* TlBiSe$_{2}$ (thallium bismuth selenide) (R$\bar{3}$m, #166): HSEsol volume 29 Å³ per atom
* YIrH$_{6}$ (yttrium iridium hydride) (F$\bar{4}$3m, #216): r²SCAN volume 10 Å³ per atom
* Rb$_{11}$Ag$_{3}$O$_{5}$ (rubidium silver oxide) (C2/m, #12): r2SCAN+rVV10 volume 25 Å³ per atom
* TeS$_{2}$ (P$\bar{3}$m1, #164): vdW-DF-cx volume 24 Å³ per atom
* WSI (F-43m): r²SCAN volume 24 Å³ per atom
* DyBiO$_{2}$Cl$_{2}$ (Pmma, #51): HSE06 volume 19 Å³ per atom
* CaTa$_{3}$ON$_{5}$ (P3$_{2}$, #145): HSE06 volume 12 Å³ per atom
* In$_{3}$GaO$_{6}$ (indium gallium oxide) (R3, #146): HSE06 volume 12 Å³ per atom
* Na$_{2}$ScIn$_{3}$Te$_{6}$ (sodium scandium indium telluride) (R$\bar{3}$m, #166): r2SCAN+rVV10 volume 29 Å³ per atom
* Mg-Ta-W-Au compound Mg$_{3}$Ta$_{2}$W$_{3}$Au$_{4}$ (P4/mmm, #123): r²SCAN volume 17 Å³ per atom
* ZnAl2Zr7N11 (P31m): r²SCAN volume 12 Å³ per atom
* Mg$_{3}$Pd(OH)$_{6}$Cl$_{2}$ (C2/m, #12): r2SCAN+rVV10 volume 11 Å³ per atom
* corundum-type V$_{2}$O$_{3}$: r²SCAN volume 10 Å³ per atom; vs expt.: volume = 9.91 Å³/atom (diffraction)
* Cs$_{2}$BeGeTe$_{4}$ (C2/c, #15): r2SCAN+rVV10 volume 37 Å³ per atom
* AlTe (aluminum telluride) (R3m, #160): r2SCAN+rVV10 volume 31 Å³ per atom
* corundum-type Mg4Ta2O9 (P-3c1): r²SCAN volume 11 Å³ per atom; vs expt.: volume = 10.82 Å³/atom (diffraction)